Simulation summary

With WC, we obtain for tetragonal CrCo2Ge (P4/mmm) (ε_biax = +1.6% in the (110) plane) a calculated band gap of 0.00 eV. With PBEsol+DMFT, we obtain for tetragonal MnCo2Ir2ZnGa2 (P4mm) a calculated band gap of 0.00 eV. Calculations on tetragonal CuInSb (I4mm) with r2SCAN+D3(BJ) yield a unit cell dimension a of 3.144 Å, a lattice parameter c of 12.69 Å, a density of 7.944 g/cm^3 and a mean nearest-neighbour (NN) spacing of 2.824 Å. With GGA-PBEsol, we obtain for tetragonal Mn2VGa3 (P4/mmm) a net magnetic moment μ of 0.00 Bohr magnetons per atom. With PET-OMat-S (machine-learned potential), we obtain for tetragonal SrIr4P3 (P4/mmm) a bulk modulus of 120 GPa. With MACE-MPA-0 (machine-learned potential), we obtain for NaLiInGaS4 (I-4) a cell volume per atom of 24.1 Å^3/atom. Calculations on triclinic FePt3Ni2 (P1) (P1 ordered phase) with DFT-LDA yield a N(E) within ~0.4 eV of E_F of 1.136 states/eV per atom, a spin polarization ratio near the Fermi energy of -37.26 % and a largest local magnetic moment (spin contribution) of 2.989 Bohr magnetons. Calculations on trigonal W2CrTe4Se2 (P3m1) with N12-SX yield a largest local magnetic moment (spin contribution) of 2.612 Bohr magnetons. Calculations on trigonal Cd6Be2Se5Te3 (P3m1) with PET-OMAD-S (machine-learned potential) yield a stiffness matrix element C44 of 14.98 GPa, a Poisson's ratio ν_H in the Hill approximation of 0.358, a longitudinal acoustic velocity (polycrystalline average) of 3.545 km s⁻¹, a v_t (polycrystal) of 1.667 km s⁻¹ and a Debye characteristic temperature from elastic data of 185.3 K. Calculations on Cu4Sn2SeSTe4 (Cm) with GGA-PBEsol yield a cell volume per atom of 25.6 Å^3/atom. Calculations on monoclinic Sc6As4TeS (C2/m) (+1% uniaxial deformation along [001]) with PET-MAD-S 1.6 (machine-learned potential) yield a cell volume per atom of 20.9 Å^3/atom. Calculations on ScTiCo2 (P4/mmm) with OFR2 yield a net magnetic moment μ of 0.28 Bohr magnetons per atom. With rev-vdW-DF2, we obtain for NiSn4 (P3121) (remark: doubtful: it includes the strain energy of another functional's geometry) a ΔE_f of -0.11 eV/atom. With BEEF-vdW, we obtain for tetragonal Co9B2Ge4 (I-42m) a net magnetic moment μ of 0.35 Bohr magnetons per atom. Calculations on hexagonal Hf6NiAs2 (P-62m) (keeping the Ti6NiAs2 lattice) with HSE06 hybrid DFT yield a calculated band gap of 0.00 eV. With r2SCAN meta-GGA, we obtain for rhombohedral CoMn2TiO6 (R3) a G_Hill of 77.15 GPa, a modulus of elasticity (Hill average) of 203.8 GPa, a stiffness matrix element C11 of 328.7 GPa, a stiffness matrix element C12 of 150.1 GPa, a stiffness matrix element C13 of 122.0 GPa and a stiffness matrix element C33 of 272.1 GPa. With HSE06 hybrid DFT, we obtain for hexagonal SrAu2 (P6/mmm) a calculated band gap of 0.00 eV. With GGA-PBEsol, we obtain for ZrNi2Si2 (I4/mmm) (-1% biaxial strain in the (100) plane) a N(E) within ~0.2 eV of E_F of 0.568 states/eV per atom, an E(ε) − E(0) of 2.678 meV/atom and an average in-plane normal stress (+ tensile, − compressive) of -3.302 GPa. With r2SCAN meta-GGA, we obtain for NiPbF6 (R-3) a bulk modulus of 36 GPa. In the lab, BeO (P63mc) shows a band gap of 10.6 eV (wurtzite). With HSE06 hybrid DFT, we obtain for wurtzite beryllium oxide a calculated band gap of 9.62 eV. With AM05, we obtain for TiMnCoGa (F-43m) (-2.4% biaxial strain in the (001) plane) a net magnetic moment μ of 0.23 Bohr magnetons per atom. In experiments on H8TiN2F6 (P-3m1) at ambient pressure, the volume is 8.39 Å³/atom (diffraction). With DFT-LDA, we obtain for trigonal H8TiN2F6 (P-3m1) (under 3 GPa pressure) a cell volume per atom of 7.0 Å^3/atom. With PBEsol+D3(BJ), we obtain for Sr2TeI2 (R-3m) a bulk modulus of 22 GPa. With vdW-DF3-opt2, we obtain for orthorhombic TaNbAl6 (Amm2) a calculated band gap of 0.00 eV. Calculations on hexagonal close-packed argon (under 4 GPa pressure) with HSE06+D3 yield a cell volume per atom of 27.2 Å^3/atom. Calculations on orthorhombic Ag2SiSSe2 (Cmc21) with r2SCAN meta-GGA yield a density of 5.155 g/cm^3, a mean nearest-neighbour (NN) spacing of 2.333 Å, a unit cell dimension a of 12.06 Å, a b of 7.237 Å, a lattice parameter c of 6.407 Å and an average distance from the Si site to its 4 nearest neighbors of 2.230 Å. Calculations on antiperovskite Lu3AlC (Pm-3m) (on the lattice of Lu3TlC) with PET-MAD-S 1.6 (machine-learned potential) yield a wavenumber of the lowest-lying optical phonon at the Brillouin zone centre (negative if imaginary) of 88.45 cm⁻¹. Calculations on triclinic C10H12O8 (P-1) (under 3 GPa pressure) with MGGAC yield a hole effective mass (harmonic mean over directions) of 3.945 m_0. With DFT-LDA, we obtain for orthorhombic Cd2ZnHgTe4 (Pmm2) (remark: doubtful: the gap is so narrow that the bands may be inverted) a hole effective mass (harmonic mean over directions) of 0.062 m_0. Calculations on orthorhombic La4PtSe3 (Cmmm) with PET-OMAD-S (machine-learned potential) yield a cell volume per atom of 27.4 Å^3/atom. Calculations on orthorhombic VPdPt (Pmmn) with mBEEF yield a N(E) within ~0.4 eV of E_F of 0.724 states/eV per atom. Calculations on triclinic SnTeS4 (P-1) (+1% biaxial strain in (100), no Poisson relaxation) with HSE06+D3(BJ) yield a calculated band gap of 1.57 eV.